Calculated properties

[MACE-MPA-0+D3(BJ) (machine-learned potential)] wurtz-stannite Ag₂CdS₄Si, +2.4% biaxial strain in the (010) plane: elastic strain energy = 4.853 meV per atom, mean in-plane stress σ∥ (positive = tensile) = 1.561 GPa
[HSE06+D3] CdI2-type hafnium diselenide, +1.5% shear strain between [1-100] and [0001]: softest optical mode frequency at q = 0 (negative if unstable) = 104.9 cm^-1
[BEEF-vdW] AsBaBiO₆ [P312]: VRH shear modulus G = 36.24 GPa, VRH-averaged elastic modulus E = 94.49 GPa, C11 = 169.9 GPa, C12 = 81.94 GPa, C13 = 41.01 GPa
[GAM] BeCdHg₂Te₄ [I-4]: incompressibility = 31 GPa
[PET-OMat-S (machine-learned potential)] AlCoMn [P4/nmm]: volume per atom = 12 Å³/atom
[PET-OMat-S (machine-learned potential)] ordered Si₀.₅Ge₀.₅ [P-3m1], +1.5% biaxial strain in the (0001) plane: elastic strain energy = 5.461 meV per atom, mean in-plane stress σ∥ (positive = tensile) = 2.580 GPa
[MACE-MPA-0 (machine-learned potential)] InNSr [P4/nmm]: volume per atom = 21 Å³/atom
[DFT-HSE06] Ga₂SbSe₄ [I4/m]: enthalpy of formation = -0.4 eV atom⁻¹
[WC] In₂SbTe [P4/mmm]: volume per atom = 29 Å³/atom
[SevenNet-l3i5 (machine-learned potential)] fluorite calcium fluoride, +3.38% shear strain between [110] and [001] (remark: without LO-TO splitting): maximum zone-center phonon frequency (no LO-TO splitting) = 306 cm^-1; vs experiment: unstrained CaF2 (fluorite, Fm-3m): highest zone-centre phonon 320 cm⁻¹ (Raman spectroscopy)
[DFT-r2SCAN] CrMo₂O₆Ta [R3] (remark: doubtful): N(E) within ~0.2 eV of EF = 0.226 states/eV per atom, spin polarization P close to the Fermi level = -98.18 %, largest atomic spin magnetic moment = 2.353 μ_B
[DFT-r2SCAN] Ba₂Rh [P6₃mc]: volume per atom = 43 Å³/atom